- cubic TiS2 in Fd-3m: r2SCAN meta-GGA atomic volume 19.7 Å³ per atom [measured: TiS2 (C2/m): volume 39.12 Å³/atom (diffraction)]
- Ru2CuAl3 in P4/mmm: PET-OMat-S (machine-learned potential) atomic volume 13.5 Å³ per atom
- YRh2Ga2 in Fmmm, #69: HSE06 hybrid DFT atomic volume 17.7 Å³ per atom
- ReAg8 in I4/mmm, #139: HSE06 hybrid DFT atomic volume 17.7 Å³ per atom
- InAlWO6 in P-31c, #163, +3% (0001) biaxial strain: DFT (PBEsol) atomic volume 11.3 Å³ per atom
- BaSrO4 in Pmmn, 2 + 2 superlattice: MACE-MPA-0 (machine-learned potential) atomic volume 17.3 Å³ per atom
- InGa4As2P3 in R3m: DFT-LDA atomic volume 21.7 Å³ per atom
- vanadium diboride (VB2) in R-3m, #166: HSE12s+SOC atomic volume 8.1 Å³ per atom [measured: VB2 (P6/mmm): volume 7.93 Å³/atom (295 K, diffraction)]